Calculated properties

| Formula | System | Method | Volume [Å³/atom] | lab value |
|---|---|---|---|---|
| 8H-silicon carbide | under uniaxial strain of -1.5% in the [0001] direction | EDIP (force field) | 10.3 | unstrained SiC (8-layer polytype, P63mc): volume 10.34 Å³/atom (diffraction) |